Computed values

Crystal & Space group & Case & Method & Result & experimental value \\
\hline
In$_{3}$Ga$_{2}$P$_{3}$As$_{2}$ & Cm & - & GGA-PBE & lattice constant a 7.193 Å; lattice constant b 4.153 Å; lattice constant c 17.17 Å & - \\
kesterite CNTSe & - & Ga substituting for Sn, 1/4 substitution & GGA-PBEsol & lattice constant a 5.507 Å; lattice constant c 11.15 Å; mean distance from the doped site to its 4 nearest neighbours 2.444 Å; change in volume per atom -1.567 % & - \\
In2GaAlO6 & Cm & Zn substituting for In (4-fold site), 1 in 6 & GGA-PBEsol & lattice constant a 12.66 Å; lattice constant b 3.179 Å; lattice constant c 5.931 Å; mean distance from the doped site to its 4 nearest neighbours 1.907 Å; change in volume per atom 1.125 % & - \\
willemite-II Si3N4 & I-43d & B substituting for Si, 1 in 12 & GGA-PBEsol & lattice constant a 6.401 Å; mean distance from the doped site to its 4 nearest neighbours 1.602 Å; change in volume per atom -2.578 % & - \\
CdZrP2 & P3m1 & - & GGA-PBEsol & lattice constant a 4.347 Å; lattice constant c 5.472 Å & - \\
LiNbO3 & C2/m & - & GGA-PBEsol & lattice constant a 5.021 Å; lattice constant b 9.617 Å; lattice constant c 5.037 Å; density 4.126 g/cm³; mean distance to the nearest neighbour 1.969 Å; β of the conventional cell 102.0 ° & LiNbO3 (R3c): density = 4.64 g/cm³ (298 K) \\
Mg2SiO4 & Fd-3m & In substituting for Si, 1 in 4 & GGA-PBEsol & lattice constant a 8.245 Å; mean distance from the doped site to its 4 nearest neighbours 2.022 Å; change in volume per atom 6.354 % & - \\
trigonal tellurium & P3$_{1}$21 & substitutional Br impurity, 1/27 substitution & PBE+D3(BJ) & lattice constant a 4.258 Å; mean distance from the doped site to its 2 nearest neighbours 3.020 Å; change in volume per atom -1.198 % & - \\
In$_{2}$Ga$_{2}$AlP$_{5}$ & Imm2 & - & GGA-PBEsol & lattice constant a 3.963 Å; lattice constant b 3.968 Å; lattice constant c 28.16 Å; density 4.133 g/cm³; mean distance to the nearest neighbour 2.404 Å; shortest distance between two atoms 2.373 Å & - \\
demicheleite-(Br) (BiSBr) & Pnma & - & r2SCAN+D3(BJ) & lattice constant a 8.234 Å; lattice constant b 4.060 Å; lattice constant c 9.856 Å & a = 8.02, b = 4.01, c = 9.7 Å (diffraction, on the paper's own axes) \\
In$_{3}$Ga$_{3}$S$_{2}$Se$_{4}$ & Cm & - & PBE+D3(BJ) & lattice constant a 16.31 Å; lattice constant b 3.839 Å; lattice constant c 11.96 Å; density 5.018 g/cm³; mean distance to the nearest neighbour 2.507 Å; β of the conventional cell 124.4 ° & - \\
MgPtHgSi & P63mc & - & GGA-PBE & lattice constant a 4.324 Å; lattice constant c 9.026 Å & - \\